Simulation summary

According to GGA-PBEsol, Rb2Ag2ZrSe4 (rubidium silver zirconium selenide) [C222, #21] has a hole mass (harmonic mean over directions) of 0.946 m_e and a median energy of the optical transitions of 4.730 eV.

According to SCAN+rVV10, fcc argon ((111) biaxial strain, ε = -0.8%) has a volume of 32.5 Å³ per atom.

At the AFQMC level, COTe [R3m, #160] shows a cohesive energy of 4.319 eV/atom.

At the EAM (force field) level, NiAg4 [Immm] shows a bulk modulus of 113 GPa.

According to r²SCAN, PdSn4 [Ccce] (+2% biaxial strain in the (001) plane) has a mean in-plane stress, positive in tension of 1.051 GPa.

According to r²SCAN, Ca2MgPd4Al3 [P-4m2] has a density of states within about 0.2 eV of the Fermi level of 0.427 states/eV per atom.

At the PET-OMat-S (machine-learned potential) level, TiNb4 [C2/m] shows a formation energy of 0.01 eV per atom.

According to GW (G0W0 from r2SCAN), BiAs3Se6 [P21/m] (+0.75% biaxial strain in the (001) plane) (remark: doubtful: the step to a band edge, which was taken from another method's bands, may not hold here) has a theoretical band gap of 0.94 eV.

Experimentally, CrB2 (P6/mmm) has c = 3.066 Å (AlB2 type). At the GGA-PBEsol level, AlB2-type CrB2 [P6/mmm] (remark: doubtful) shows a lattice constant c of 2.931 Å.

At the r²SCAN level, Mg2ScBiO6 (magnesium scandium bismuth oxide) [R3, #146] (remark: doubtful) shows a hole mass (harmonic mean over directions) of 2.238 m_e.

According to PBEsol+DMFT, WCrNi6 intermetallic [Pmm2, #25] has a largest lasting moment of a d shell in the paramagnet of 1.786 μB, a largest instantaneous moment of a d shell of 2.679 μB and a mass enhancement of the quasiparticles of 2.135.

At the GGA-PBEsol level, Mn5In2Al intermetallic [I4/mmm, #139] shows a net magnetic moment of 1.24 μB per atom.

Experimentally, SrRuO3 (perovskite, Pnma) at ambient pressure has an ordered moment of 1.4 μB (for Ru, neutron diffraction). According to HSE, tetragonal SRO [I4/mcm, #140] (at p = 3 GPa) has a largest spin moment on one atom of 1.437 μB.

According to HSE06@PBE, tin carbide (SnC) [P63mc, #186] (+0.8% uniaxial deformation along [11-20]) has a theoretical band gap of 1.54 eV.

According to HSE, FeCoNi6 intermetallic [Cmcm, #63] ((010) biaxial strain, ε = +1%) has a net magnetic moment of 1.19 μB per atom.

At the PET-MAD-S 1.6 (machine-learned potential) level, NaAlSe2 (sodium aluminum selenide) [I-42d, #122] shows a formation energy of -1.23 eV per atom.

At the LDA level, AgZnBi intermetallic [C2/m, #12] ((010) plane strained biaxially by +2.4%, remaining dimensions unchanged) shows a density of states within about 0.2 eV of the Fermi level of 0.273 states/eV per atom.

According to GGA-PBEsol, Ti5Ta4Ir intermetallic [P4/mmm, #123] has a theoretical band gap of 0.00 eV.

At the GGA-PBEsol level, Hg3SbI3 [Pm, #6] (remark: without LO-TO splitting) shows a highest zone-center phonon frequency of 177 cm⁻¹.

When S (Fddd) at ambient pressure is measured, the volume is 25.78 Å³/atom (diffraction). According to HSE06+D3, sulfur (S) [P21/c, #14] (at p = 6 GPa) has a volume of 20.0 Å³ per atom.

At the r2SCAN+rVV10 level, cubic rubidium cadmium fluoride [Pm-3m, #221] (remark: doubtful) shows a hole mass (harmonic mean over directions) of 1.021 m_e.

At the GGA-PBEsol level, TiRuNi2Si5 [P3m1] shows a density of states within about 0.2 eV of the Fermi level of 0.306 states/eV per atom.

According to HSE, SrCaCu2Al6 intermetallic [Amm2, #38] has a volume of 19.8 Å³ per atom.

At the r2SCAN+rVV10 level, C4H5ClN2O4 [P21/c, #14] (at p = 1.5 GPa) (remark: doubtful: the result may have an error that comes from the set-up or the analysis) shows a mean electron effective mass of 4.23 electron masses.